First-principles data

According to GGA-PBEsol, Cu3CS4 (I-42m, no. 121) (+1% [001] uniaxial strain) has a V/N of 15.0 Å³ per atom.
At the HSE06+D3 level, LiAsO2 (P21/m, no. 11) shows a V/N of 13.1 Å³ per atom.
At the r2SCAN+D3(BJ)-ATM level, C2Br3N (P21/c, no. 14) (P = 1.5 GPa) shows a V/N of 23.1 Å³ per atom.
At the r2SCAN+D3(BJ) level, CSe2 (P42/mnm) shows a V/N of 30.7 Å³ per atom.
At the PET-OMat-S (machine-learned potential) level, Y2HfO5 (Cmcm, no. 63) shows a V/N of 15.7 Å³ per atom.
Experiment gives V2O3 (R-3c) a volume of 9.91 Å³/atom (diffraction). According to GGA-PBEsol, corundum-type V2O3 (R-3c) (remark: doubtful) has a V/N of 9.4 Å³ per atom.
In the lab, Ti2O3 (R-3c) shows a volume of 10.53 Å³/atom (diffraction). According to vdW-DF-C09, Ti2O3 (Ia-3) has a V/N of 10.5 Å³ per atom.
According to HSE, CsLi2Cl3 (P-4m2, no. 115) has a V/N of 25.6 Å³ per atom.